Computed values

r2SCAN meta-GGA gives La2BiTe (Cmme) a density of states N(E) averaged over approximately E_F ± 0.4 eV of 0.520 states/eV per atom, an arithmetic mean of the Voigt and Reuss shear moduli of 28.74 GPa, a VRH-averaged elastic modulus E of 73.24 GPa, a Voigt-Reuss-Hill Poisson ratio ν_VRH of 0.274, a longitudinal acoustic velocity (polycrystalline average) of 3.592 km/s and a speed of sound (shear waves, polycrystal) of 2.003 km/s.
Measurements on C6N6S3 (Pbca) find a volume of 18.88 Å³/atom (diffraction). rVV10 predicts that C₆N₆S₃ (No. 11) has a V/N of 16 Å^3/atom.
GLLB-SC predicts that FeGa₃ (No. 136) ([100], [001] shear strain component = +6.75%) has a CBM effective mass of 1.21 m₀.
SevenNet-l3i5 (machine-learned potential) gives Mn4Ga2GeC (P-3m1) (remark: without LO-TO splitting) a highest optical phonon frequency at Γ of 539 1/cm.
DFT (PBEsol) predicts that K₂Sc₂O₂TeS (No. 25) has a computed energy band gap of 0.0 eV.
DFT (PBEsol) gives Ti3B2O (C2/c) a V/N of 10 Å^3/atom.
r2SCAN meta-GGA gives LaScNb₂Si₂ (No. 46) a density of states N(E) averaged over approximately E_F ± 0.4 eV of 0.679 states/eV per atom.
In experiments on unstrained V2O3 (R-3c), the ordered moment is 1.2 μB (for V). MS-B86bl predicts that karelianite (V₂O₃) (biaxial ε_∥ = -0.5%, (112̄0) plane) has a density of states N(E) averaged over approximately E_F ± 0.2 eV of 0.359 states/eV per atom, a DOS spin polarization near E_F of 100 % and a largest local magnetic moment (spin contribution) of 1.915 Bohr magnetons.
r2SCAN meta-GGA predicts that BaRuPF (No. 129) (+2% strain along [100], no Poisson relaxation) has a density of states N(E) averaged over approximately E_F ± 0.2 eV of 0.281 states/eV per atom, an elastic strain energy of 3.633 meV/atom and a uniaxial stress σ (positive in tension) of 3.051 GPa.
PET-MAD-S 1.6 (machine-learned potential) gives Zr₂GeC MAX phase a bulk modulus B of 133 GPa.
r2SCAN meta-GGA gives Y₃Mn₃Zn₂N₂ (No. 166) a D_calc of 5.754 g/cm^3, a nearest-neighbor distance averaged over all atoms of 2.332 Å, an a of 6.308 Å, a unit cell dimension c of 29.66 Å and a mean distance between the manganese site and the 2 closest atoms of 2.073 Å.
B3LYP gives Cs₂PtTeO₆ (No. 164) a computed energy band gap of 4.7 eV.
PET-OMat-S (machine-learned potential) gives LaPtGaN (No. 129) (+2.4% strain along [100], no Poisson relaxation) an elastic strain energy of 4.619 meV/atom and a uniaxial stress σ (positive in tension) of 3.391 GPa.
SCAN0 predicts that MgCd₅SeTe₅ (No. 156) has a computed energy band gap of 2.4 eV.
r2SCAN meta-GGA predicts that ScHfNO₂ (No. 24) ((001) plane strained biaxially by +2%, remaining dimensions unchanged) has a hole conductivity effective mass (directional harmonic mean) of 0.976 m₀, an elastic strain energy of 14.96 meV/atom and a half-trace of the in-plane stress tensor (compression negative) of 9.849 GPa.
PET-OMat-S (machine-learned potential) gives VPd₂Ge (No. 139) (remark: not the ground state) a V/N of 15 Å^3/atom.